Calculated properties

PET-OMAD-S (machine-learned potential) predicts that triclinic Ge3Se4O2 [No. 1] (-2.4% isotropic strain within the (010) plane) has a cell volume per atom of 22.0 Å³/atom.
SevenNet-l3i5 (machine-learned potential) gives rhombohedral Sn3AsO4F3 [No. 146] a Hill shear modulus of 3.94 GPa, a VRH-averaged elastic modulus E of 10.08 GPa, a C11 of 12.29 GPa, a C12 of 0.94 GPa, a C13 of 3.38 GPa and a C33 of 39.51 GPa.
r2SCAN predicts that orthorhombic MgPtZn [No. 38] has a mass per unit volume of 10.40 g/cm3, an average nearest-neighbor distance of 2.698 angstrom, a lattice parameter a of 4.457 angstrom, a cell length b of 2.882 angstrom, a lattice parameter c of 14.16 angstrom and a ⟨d_NN⟩ (Pt site, 12-fold coordination) of 2.777 angstrom.
r2SCAN predicts that tetragonal RuIn3 [No. 136] (+1% isotropic strain within the (110) plane) has a cell volume per atom of 22.8 Å³/atom.
r2SCAN+D3(BJ) gives 2Ha-tantalum(IV) selenide (under uniaxial strain of +1.6% in the [1-100] direction, other dimensions fixed) a lowest ω_opt(Γ) (< 0 if imaginary) of 16.71 cm⁻¹.
r2SCAN predicts that L12 Mn3Pt [No. 221] (uniaxially strained by -1.2% along [110]) has a cell volume per atom of 15.3 Å³/atom. In experiments on unstrained Mn3Pt (Pm-3m), the volume is 14.08 Å³/atom (diffraction).
PBEsol gives K2S [Fm-3m] (remark: without LO-TO splitting) a top zone-centre optical mode of 169 cm⁻¹.
GW (G₀W₀@HSE06) gives tetragonal K2CdSiO4 [No. 82] a computed smallest direct gap of 5.972 eV.
r2SCAN gives tetragonal iron digermanide [No. 140] (uniaxially strained by -0.8% along [001]) a lowest ω_opt(Γ) (< 0 if imaginary) of 133.8 cm⁻¹.
HSE06 gives triclinic ordered In0.5Ga0.25Al0.25Sb0.5P0.5 [No. 1] (remark: doubtful: it includes the strain energy of another functional's geometry) a ΔH_f of -0.33 eV/atom.
WC predicts that HgMoO4 [C2/c] (+1.6% uniaxial strain along [100]) has a cell volume per atom of 13.1 Å³/atom. When unstrained HgMoO4 (C2/c) is measured, the volume is 13.58 Å³/atom (diffraction).
HSE06 predicts that monoclinic Ti2TaCu3 [No. 10] has a cell volume per atom of 14.5 Å³/atom.
r2SCAN+rVV10 gives rhombohedral Al2NP [No. 160] (-1.2% isotropic strain within the (0001) plane) a strain energy per atom of 3.716 meV atom⁻¹ and a mean in-plane stress (negative in compression) of -3.294 GPa.
HSE06 predicts that tetragonal cuprous mercuric iodide (uniaxially strained by +1.5% along [001]) (remark: without LO-TO splitting) has a top zone-centre optical mode of 128 cm⁻¹.
r2SCAN gives monoclinic Ag3NbS2TeSe [No. 8] (+2% isotropic strain within the (001) plane) a static k value of 5.7.
r2SCAN gives cubic HfNi2Ga [No. 225] a DOS near E_F (about ±0.2 eV) of 0.666 states/eV per atom, an avg. Fermi velocity v_F of 3.717 10⁵ m/s, a direction-averaged ω_p of 4.372 eV and a bulk resistivity × MFP, directional mean of 10.21 10⁻¹⁶ Ω m².